First-principles data

CuP4S3Br in Cmce was studied in r2SCAN+rVV10 shifted to the HSE06 gap, where its calculated offset of the absorption onset above the band gap equals 0.31 eV, its direct-transition absorption onset at α = 10 × 10⁴ cm⁻¹ equals 3.72 eV, its coefficient of direct absorption for 589 nm light equals 0.00 per μm and its maximum theoretical PV efficiency for a 0.5-micrometer-thick absorber (direct absorption only) equals 5.0 %.
Within r2SCAN + spin-orbit coupling, LiBaAgS2 in #67 is found to have a valence-band spin splitting of 0.00 meV, a linear-in-k valence-band spin-splitting parameter of 0.00 eV Å, a spin splitting of the conduction band of 0.00 meV and a conduction-band spin-splitting coefficient α of 0.00 eV Å.
Within r2SCAN+U, Ca3LaMn4O12 in #6 is found to have a logarithmic derivative of the magnetic moment with respect to volume of 0.55 and a K of 183 GPa.
Within HSE06, MnInAlTe4 in #82 is found to have a calculated Eg^dir of 2.16 eV and a calculated energy gap including spin-orbit interaction of 1.79 eV.
Within r2SCAN+U+rVV10, KBa2CrCl8 in #2 is found to have an energy above hull (E_hull) of 62 meV/atom and a density of 3.27 g cm⁻³.
Within r²SCAN, Ta2Ru3Pt2 in #12 is found to have a N(EF) including spin-orbit coupling of 0.68 per eV per atom and a SOC-corrected cohesive energy of 6.68 eV per atom.
Within r2SCAN+rVV10, Ra2OCl2 in #72 is found to have a calculated Eg^dir of 3.44 eV and a calculated energy gap including spin-orbit interaction of 3.25 eV.
Within r²SCAN, CaGdAgF6 in #174 is found to have a mean atomic spin moment of gadolinium including its induced spin density of 7 Bohr magnetons.
Ac2Au4ZnSi3 in #115 was studied in r²SCAN, where its average volume per atom equals 20.8 Å^3/atom.
Within r2SCAN + spin-orbit coupling, Pb3Si2O7 in #167 is found to have a r2SCAN Eg w/ SOC of 3.03 eV.
Within r²SCAN, La2NiRh3As4 in P-4m2 is found to have a density of states at the Fermi level of 0.61 per eV per atom.
Within r²SCAN, Ti4SnN2Se in #187 is found to have a modulus of rigidity of 96.8 GPa, a tensile modulus of 241 GPa, a lateral contraction ratio ν of 0.25, a density of 6.26 g cm⁻³, a K of 159 GPa and an AU of 0.02.
TiMoCr4 in F-43m was studied in r²SCAN, where its single-crystal elastic constant C11 equals 321 GPa, its single-crystal elastic constant C12 equals 206 GPa and its single-crystal elastic constant C44 equals 85.5 GPa.
BaZnBiAs in #139 was studied in r2SCAN+rVV10, where its partial DOS of Ba 5d states at EF per eV and Ba atom equals 0.15, its partial DOS of Zn 3d states at EF per eV and Zn atom equals 0.001, its partial DOS of Bi 6s states at EF per eV and Bi atom equals 0.018, its partial DOS of Bi 6p states at EF per eV and Bi atom equals 0.24, its partial DOS of As 4s states at EF per eV and As atom equals 0.001 and its partial DOS of As 4p states at EF per eV and As atom equals 0.017.
Cs2Ce2SnS6 in C2/m was studied in r2SCAN+rVV10, where its average Bader volume of Cs equals 38.1 Å³, its average Bader volume of Ce equals 18.8 Å³, its average Bader volume of Sn equals 22.3 Å³ and its average Bader volume of S equals 33.3 Å³.
Experimentally, SbBrF8 (Pcca) has a volume of 16.10 Å³/atom (diffraction). SbBrF8 in #54 was studied in r2SCAN+rVV10, where its average volume per atom equals 14.9 Å^3/atom.
Within r2SCAN shifted to the HSE06 gap + spin-orbit coupling, C12H14Cl2I4N2Pb in #14 is found to have a RI (long-wavelength limit) of 2.03, a high-frequency dielectric constant ε∞ of 4.10, an index of refraction n for 589 nm light of 2.23, a long-wavelength refractive-index anisotropy of 0.183, a birefringence at 589 nm of 0.158 and a direct-transition absorption onset at α = 1 × 10⁴ cm⁻¹ of 2.13 eV.
Within r²SCAN, Na2AgPdF6 in #1 is found to have an electric field gradient Vzz at Ag of -5.25 ×10²¹ V/m² and an electric field gradient asymmetry η at the silver nucleus of 0.14.
AuAsF6 in #216 was studied in r2SCAN + spin-orbit coupling, where its valence-band spin splitting equals 3 meV and its spin splitting of the conduction band equals 0.00 meV.
Within r²SCAN, YPd5Sn2 in #71 is found to have a Pd–Sn nearest-neighbor distance of 2.63 Å and an Y–Pd nearest-neighbor distance of 2.85 Å.
Within r²SCAN, Y3In4 in #148 is found to have a bulk modulus B of 61 GPa.
Within r2SCAN+rVV10, NaTlNpTe3 in #11 is found to have an energy above hull (E_hull) of 59 meV/atom, an atomization energy per atom of 3.58 eV per atom and a density of 6.97 g cm⁻³.
RbRh2BiSb in #107 was studied in r2SCAN+rVV10, where its partial DOS of Rh 4d states at EF per eV and Rh atom equals 0.34, its partial DOS of Bi 6s states at EF per eV and Bi atom equals 0.013, its partial DOS of Bi 6p states at EF per eV and Bi atom equals 0.41, its partial DOS of Sb 5s states at EF per eV and Sb atom equals 0.014 and its partial DOS of Sb 5p states at EF per eV and Sb atom equals 0.36.
Ba2Zn4In3Ga in P-4m2 was studied in r²SCAN, where its magnitude of CQ(Ga) equals 20.0 MHz and its highest-frequency Ga NQR line equals 9.99 MHz.